We ran rVV10 on BaV2O8Se (Pnma) and found that its unit cell dimension a is 13.940 angstrom, its b-axis length is 5.445 angstrom and its c-axis length is 9.037 angstrom. In experiments on it, a = 13.929, b = 5.379, c = 8.985 Å (296 K, diffraction, on the paper's own axes). When cubic CoSe2 is calculated with r²SCAN+D4, the unit cell dimension a is 5.855 angstrom. In the lab, CoSe2 (Pa-3) shows a = 5.85 Å (C2 (pyrite type)). When cubic SiB6 is calculated with revPBE+D3 (remark: D3 may have made this false), the unit cell dimension a is 4.089 angstrom. In the lab, SiB6 (Pm-3m) shows a = 4.13 Å (diffraction). When BiAgP2Se6 (R-3) is calculated with vdW-DF2, the unit cell dimension a is 6.975 angstrom and the c-axis length is 41.614 angstrom. In the lab, it shows a = 6.652, c = 39.615 Å (293 K, diffraction). We ran LAK on AsSeI (P21/c) and found that its unit cell dimension a is 9.274 angstrom, its b-axis length is 4.717 angstrom, its c-axis length is 12.863 angstrom and its ∠(a, c) is 130.39 degrees. We ran rev-vdW-DF2 on CsCl-type NiTi and found that its unit cell dimension a is 2.988 angstrom. As measured, it has a = 3.013 Å (CsCl type (B2)). When V2CuS4 (Fd-3m) is calculated with revPBE, the unit cell dimension a is 9.922 angstrom. Experiment gives V2CuS4 (Fd-3m) a = 9.808 Å (295 K, powder X-ray diffraction). We ran AM05 on C40 TaSi2 (P6422) and found that its unit cell dimension a is 4.746 angstrom and its c-axis length is 6.551 angstrom. Experiment gives TaSi2 (P6422) a = 4.77, c = 6.55 Å (C40).